First-principles data

| formula | symmetry | case | method | remark | result | observed |
|---|---|---|---|---|---|---|
| D019 Fe3Ga | P63/mmc, #194 | - | HSE06 | - | net spin moment of the cell 50.45 μB; largest spin moment on one atom 2.990 μB | Fe3Ga (Fm-3m): ordered moment = 2.5 μB (for Fe) |
| In2Ga4P5As | P3m1 | Pb substituting for Ga (site 2 of 4), 1 in 16 | sX-LDA | doubtful | net spin moment of the cell 0.000 μB; largest spin moment on one atom 0.000 μB | - |
| Al5CoCuNi3 | P4mm, #99 | zinc incorporated on the nickel sublattice (site 1 of 3), site fraction 1/12 | PBEsol | doubtful | net spin moment of the cell 1.587 μB | - |
| CoCrMgS4 | Imma, #74 | bismuth incorporated on the sulfur sublattice (next to 2 Co, 1 Cr and 1 Mg), site fraction 1/16 | r2SCAN | - | net spin moment of the cell 13 μB; largest spin moment on one atom 2.999 μB | - |
| GeO6Pd2 | - | nitrogen incorporated on the oxygen sublattice (next to 2 Ge and 1 Pd) in a sheet, site fraction 1/30 | r2SCAN | - | net spin moment of the cell 1 μB; largest spin moment on one atom 0.664 μB | - |
| FePt6V2 | P-62m, #189 | neutral platinum antisite on the vanadium site, 27-atom simulation cell | PBEsol | not the ground state; doubtful | net spin moment of the cell 8.91 μB | - |
| CrI3 | - | manganese incorporated on the chromium sublattice in a sheet, site fraction 1/8 | TPSS | - | net spin moment of the cell 25 μB; largest spin moment on one atom 3.900 μB | - |
| pyrite-type GeN2 | Pa-3, #205 | nickel incorporated on the nitrogen sublattice, site fraction 1/16 | TASK | - | net spin moment of the cell 0.998 μB; largest spin moment on one atom 0.534 μB | - |